Calculated properties

Task: estimate the LAK result for Mn2Pt2SnSb (R3m, no. 160).
Answer: density of electronic states g(E) within roughly 0.4 eV on either side of the Fermi level 0.344 states/eV per atom, spin polarization near the Fermi level 12.05 % and maximum atom-resolved spin moment 4.047 Bohr magnetons

Task: estimate the PBEsol result for a neutral missing Pd atom in PdAgCu2 (P4/mmm, no. 123) (32-atom cell, chemical potentials of the pure elements).
Answer: defect formation energy 1.76 eV

Q: What does PBE give for a substitutional Ge impurity at the Ga site in Cu2InGaTe4 (I-4, no. 82) (site fraction 1/4)?
A: The calculated HOMO-LUMO gap is 0.000 eV.

Task: estimate the PBE+D4 result for sodium carbide (I41/acd, no. 142) (remark: doubtful: it includes the strain energy of another functional's geometry).
Answer: ΔEf 0.28 eV atom⁻¹
When it is measured, the formation enthalpy is 17.18 kJ/mol for Na2C2, or 0.04451 eV/atom (298 K).

Q: What does r2SCAN give for Ga substituting for In (site 3 of 3) in InAlN2 (P3m1) (1 in 9)?
A: The calculated widest band gap in the vicinity of the Fermi level is 0.991 eV and the calculated HOMO-LUMO gap is 0.991 eV.
Experimentally, Al0.5In0.5N (alloy, wurtzite, P63mc) has an optical gap of 2.56 eV (film, sputtered on sapphire, degenerate n-type 10^20-10^21 cm-3, Burstein-Moss shifted).

Task: estimate the PBE0@PBE result for the Hf3SiO8(100) surface (Cmmm, no. 65) (9.9 Å thick).
Answer: conduction band minimum below the vacuum level 3.62 eV

Q: What does r2SCAN+D3(BJ) give for the Hg2STe(11-20) surface (R3m, no. 160) (8.8 Å thick) (remark: doubtful: it includes the strain energy of another functional's geometry)?
A: The surface energy is 0.20 J m⁻².

Q: What does HSE06 give for the Al5P3As2(11-20) surface (R3m, no. 160) (7.9 Å thick)?
A: The valence band maximum below the vacuum level is 6.05 eV.

Q: What does PBEsol give for Al6SbP2As3 (Cm) (remark: doubtful)?
A: The effective mass of electrons is 0.31 m₀.

Task: estimate the LDA result for the CuAl3(111) surface (Pm-3m, no. 221) (6.7 Å thick) (remark: doubtful: it includes the strain energy of another functional's geometry).
Answer: surface energy 0.95 J m⁻²

Q: What does PBE give for an isolated sheet of Mo3Se4S2?
A: The mean nearest-neighbor separation is 2.469 Å, the vertical distance between the top and bottom atoms is 3.443 Å, the cell parameter a is 5.666 Å, the mean interatomic distance between selenium and its 3 nearest neighbouring atoms is 2.545 Å and the mean interatomic distance between sulfur and its 3 nearest neighbouring atoms is 2.407 Å.

Q: What does optB86b-vdW give for a (111) film of TiH2 (about 8 Å thick, with I for the outermost H)?
A: The density of electronic states g(E) within roughly 0.2 eV on either side of the Fermi level is 0.473 states/eV per atom.

Task: estimate the HSE06 result for a neutral missing As atom in Sr2TlAsI2 (P-6m2, no. 187) (+0.75% biaxial epitaxial strain on (0001) (ordered-phase indexing), 24-atom simulation cell) (remark: doubtful).
Answer: calculated widest band gap in the vicinity of the Fermi level 0.293 eV and total magnetic moment per cell 1 Bohr magnetons

Task: estimate the r2SCAN result for a substitutional Zn impurity at the Ca site in Pd5CaSe (P4/mmm, no. 123) (site fraction 1/4).
Answer: density of electronic states g(E) within roughly 0.4 eV on either side of the Fermi level 0.363 states/eV per atom

Q: What does r2SCAN give for FeNiSi (Cmcm, no. 63) (remark: not the ground state)?
A: The density of electronic states g(E) within roughly 0.4 eV on either side of the Fermi level is 0.569 states/eV per atom, the spin polarization near the Fermi level is -38.36 % and the maximum atom-resolved spin moment is 2.124 Bohr magnetons.

Task: estimate the PBEsol result for the MoCo(101) surface (P4/mmm, no. 123) (17.0 Å thick).
Answer: surface energy 2.89 J m⁻²

Q: What does PBE give for CuPt-ordered Ga2PAs?
A: The cell parameter a is 3.977 Å and the lattice constant c is 19.76 Å.

Task: estimate the revTPSS result for a neutral missing Zr atom in monoclinic zirconium oxide (P21/c, no. 14) (24 atoms per supercell).
Answer: calculated widest band gap in the vicinity of the Fermi level 2.876 eV and calculated HOMO-LUMO gap 0.000 eV
As measured, undoped ZrO2 (P21/c) has a band gap of 5.5 eV.

Task: estimate the PBE result for a neutral missing Ge atom (site 7 of 7) in SnSi6Ge7 (Cm, no. 8) (42 atoms per supercell).
Answer: calculated HOMO-LUMO gap 0.000 eV

Task: estimate the PBEsol result for Fe4Pt4Ni3Pd (P1, no. 1) (remark: doubtful: it includes the strain energy of another functional's geometry).
Answer: alloy formation enthalpy from the Cm parent compounds FePtNi and FePtPd 5.253 meV/atom

Q: What does HSE06@PBE give for the GeSiO4(100) surface (P-421m, no. 113) (4.4 Å thick)?
A: The calculated lowest direct bandgap is 5.633 eV.

Q: What does PBEsol give for ZrNbCN (R3m, no. 160)?
A: The V/N is 11.5 A^3/atom.

Task: estimate the PBE result for the BiInAsSb(11-20) surface (R3m, no. 160) (8.2 Å thick).
Answer: density of electronic states g(E) within roughly 0.2 eV on either side of the Fermi level 0.309 states/eV per atom

Q: What does rev-vdW-DF2 give for a neutral Ta-on-Mo antisite in TaMoTe4 (P-6m2, no. 187) (24 atoms per supercell)?
A: The average outward displacement of the defect's nearest neighbors is 0.034 Å and the max. displacement of host atoms is 0.034 Å.

Task: estimate the SCAN result for a (001) film of TiO2 (about 14 Å thick, with S for the outermost O).
Answer: valence band maximum below the vacuum level 7.49 eV

Task: estimate the PBE result for GaAlAs2 (Pmn21, no. 31).
Answer: V/N 23.6 A^3/atom

Task: estimate the EAM (force field) result for the FePd2Ni4(100) surface (C2/m, no. 12) (12.7 Å thick).
Answer: surface energy 1.84 J m⁻²

Task: estimate the PBE result for GaAlB4N6 (P3m1).
Answer: calculated widest band gap in the vicinity of the Fermi level 3.193 eV and calculated HOMO-LUMO gap 3.193 eV

Q: What does r2SCAN+rVV10 give for the IrCoGeSi(100) surface (P21, no. 4) (18.4 Å thick) (remark: doubtful: it includes the strain energy of another functional's geometry)?
A: The surface energy is 1.99 J m⁻².

Task: estimate the LDA result for a substitutional Nb impurity at the Zr site in HfZr2Se6 (P-3m1, no. 164) (25% Nb-doped) (remark: doubtful).
Answer: total magnetic moment per cell 0.383 Bohr magnetons and maximum atom-resolved spin moment 0.307 Bohr magnetons

Q: What does r2SCAN give for a substitutional O impurity at the P site (site 3 of 3) in TaNb3AsP3 (Cm, no. 8) (site fraction 1/9)?
A: The ΔE_sub is -0.26 eV.

Q: What does HSE06@PBE give for a neutral Lu-on-Y antisite (site 3 of 3) in La2Y3LuO9 (Cm, no. 8) (30 atoms per supercell)?
A: The calculated widest band gap in the vicinity of the Fermi level is 5.423 eV and the calculated HOMO-LUMO gap is 5.423 eV.